Simulation summary

Task: estimate the HSE06@PBE result for Mo2SeTe3 [P3m1] (+2% uniaxial strain along [11-20]).
Answer: theoretical electronic band gap 0.8 eV

Task: estimate the DFT-PBE result for Zr6PdZn [Pm-3] (remark: doubtful: it includes the strain energy of another functional's geometry).
Answer: heat of formation -0.2 eV/atom

Q: What does DFT-PBEsol give for Mo?
A: The stiffness matrix element C44 is 106.4 GPa, the ν_H is 0.307, the polycrystalline longitudinal elastic wave velocity v_l is 6.606 km/s, the S-wave velocity of the polycrystalline material is 3.489 km/s and the θ_D from elastic constants is 466.6 K.
Experimentally, it has a C44 of 109.2 GPa (bcc, 298 K), a Poisson's ratio of 0.321 (bcc, 293 K), a longitudinal speed of sound of 6475 m/s (293 K), a transverse speed of sound of 3350 m/s (bcc) and a Debye temperature of 380 K (approximate value).

Q: What does DFT-PBEsol give for NbMo [Pm-3m, no. 221]?
A: The polycrystalline longitudinal elastic wave velocity v_l is 6.032 km/s, the S-wave velocity of the polycrystalline material is 3.024 km/s and the θ_D from elastic constants is 398.3 K.
Experiment gives Nb0.5Mo0.5 (alloy, bcc, Im-3m) a Debye temperature of 380 K (calorimetric).

Task: estimate the DFT-HSE06 result for Ba2CaTi3O9 [Cmmm, no. 65].
Answer: theoretical lowest direct band-gap energy E_dir 3.424 eV

Q: What does LDA (VWN) give for V10Sn3Si3 [P-62m] (-3.6% biaxial strain in the (10-10) plane)?
A: The average DOS within approximately ±0.4 eV of the Fermi level is 0.806 states/eV per atom.

Q: What does DFT-r2SCAN give for NiAs-type PtSb [P63/mmc, no. 194] (+2% biaxial strain in the (0001) plane, other dimensions held)?
A: The average DOS within approximately ±0.2 eV of the Fermi level is 0.451 states/eV per atom, the average electron speed at the Fermi level is 7.861 10⁵ m/s, the E_strained − E_unstrained is 15.00 meV/atom and the average in-plane stress (tensile positive) is 5.326 GPa.

Task: estimate the GW (G₀W₀@PBE) result for In3GaSe3S [P3m1].
Answer: theoretical lowest direct band-gap energy E_dir 1.071 eV

Task: estimate the LAK result for TiRu [Pm-3m, no. 221] (at 3 GPa).
Answer: theoretical electronic band gap 0.0 eV
In the lab, TiRu (B2, Pm-3m) at ambient pressure shows a band gap of 0 eV (a metal, no gap).

Task: estimate the DFT-r2SCAN result for BaCrSb2 [I4/mmm] (+2.4% uniaxial strain along [100]).
Answer: magnetization M 0.0 μB/atom

Task: estimate the DFT-PBEsol result for sphalerite-type CdSe (+1% biaxial strain in the (001) plane).
Answer: softest optical mode frequency at q = 0 (negative if unstable) 163.3 cm⁻¹

Q: What does AM05 give for Ga5BN6 [R3]?
A: The theoretical electronic band gap is 2.5 eV.

Q: What does DFT-PBEsol give for Sc2YN3 [Immm, no. 71] (on the lattice of Sc2InN3)?
A: The theoretical electronic band gap is 0.0 eV.

Task: estimate the LAK result for MgZnSe2 [P3m1, no. 156] (remark: doubtful: it includes the strain energy of another functional's geometry).
Answer: heat of formation -1.2 eV/atom

Task: estimate the rVV10 result for FeBr3 [R-3, no. 148] (-1.2% biaxial strain in the (0001) plane).
Answer: softest optical mode frequency at q = 0 (negative if unstable) 51.88 cm⁻¹

Task: estimate the DFT-r2SCAN result for ZrTiO4 [Cmmm] (+2% biaxial strain in the (001) plane) (remark: doubtful).
Answer: average electron effective mass 0.92 m_e

Task: estimate the DFT-PBE result for CaAl2ZrO6 [P4/mmm].
Answer: theoretical electronic band gap 1.8 eV

Q: What does MACE-MPA-0 (machine-learned potential) give for MnW2Si [Fm-3m, no. 225] (remark: not the ground state; without LO-TO splitting)?
A: The highest Γ-point phonon frequency is 277 cm⁻¹.

Task: estimate the DFT-r2SCAN result for LiMg2Mn3O8 [R3m, no. 160].
Answer: average DOS within approximately ±0.4 eV of the Fermi level 0.219 states/eV per atom, degree of spin polarisation around E_F -54.93 % and highest spin moment of any atom 2.543 μB

Task: estimate the DFT-PBE result for Y2FeAlO6 [Fm-3m, no. 225] (at 20 GPa).
Answer: a-axis lattice constant 7.246 Å, crystal density 6.226 g/cm^3, avg. NN distance r_NN 1.954 Å, minimum first-shell coordination distance d_min of O 1.799 Å, largest O–ligand distance in the first coordination shell 1.824 Å and ΔV/V -7.906 %

Q: What does PBE0@PBE give for AlAs?
A: The theoretical electronic band gap is 2.8 eV.
Measurements on AlAs (F-43m) find a band gap of 2.2 eV (298 K).

Q: What does PET-OMAD-S (machine-learned potential) give for NiAl2In [P2/m, no. 10] (-2.4% biaxial strain in the (001) plane)?
A: The volume per atom is 16 Å³ per atom.

Q: What does rev-vdW-DF2 give for NbWS3Te [P3m1, no. 156] (-2% biaxial strain in the (0001) plane)?
A: The average DOS within approximately ±0.2 eV of the Fermi level is 0.424 states/eV per atom.

Q: What does SevenNet-l3i5 (machine-learned potential) give for Cu2InGaSe4 [I-42m, no. 121] (+0.75% uniaxial strain along [001])?
A: The E_strained − E_unstrained is 0.148 meV/atom and the tension-positive uniaxial stress is 0.273 GPa.

Q: What does DFT-PBEsol give for Sn3Ge3Si4 [Imm2, no. 44] (+1.5% biaxial strain in the (001) plane)?
A: The average DOS within approximately ±0.2 eV of the Fermi level is 0.069 states/eV per atom, the E_strained − E_unstrained is 3.670 meV/atom and the average in-plane stress (tensile positive) is 1.539 GPa.

Q: What does DFT-PBEsol give for CoPt2Al [P3m1, no. 156] (at 10 GPa)?
A: The volume per atom is 13 Å³ per atom.

Task: estimate the AM05 result for TiNiCuGa [P4mm, no. 99].
Answer: average DOS within approximately ±0.2 eV of the Fermi level 0.558 states/eV per atom and average electron speed at the Fermi level 3.352 10⁵ m/s

Q: What does DFT-PBE give for MnS [P63/mmc, no. 194] (at 15 GPa)?
A: The ΔV/V is -24.09 %.

Task: estimate the GFN1-xTB (tight binding) result for GeSi3 [P3m1, no. 156] (+1.5% biaxial strain in the (0001) plane) (remark: without LO-TO splitting).
Answer: highest Γ-point phonon frequency 420 cm⁻¹
In the lab, Si0.75Ge0.25 (diamond-type random alloy, Fd-3m) shows a highest zone-centre phonon of 502 cm⁻¹ (film, 300 K, Raman scattering).

Q: What does DFT (LDA) give for SbB5N6 [P3m1, no. 156] (remark: doubtful: it includes the strain energy of another functional's geometry)?
A: The heat of formation is -0.7 eV/atom.

Task: estimate the PET-OMat-S+D3(BJ) (machine-learned potential) result for ZnGeN2 [P3m1, no. 156] (+1.5% biaxial strain in the (0001) plane).
Answer: E_strained − E_unstrained 5.485 meV/atom and average in-plane stress (tensile positive) 4.863 GPa

Task: estimate the HSE06@PBE result for In2AlP2As [Imm2, no. 44] (-3% uniaxial strain along [010], other dimensions held).
Answer: theoretical electronic band gap 1.9 eV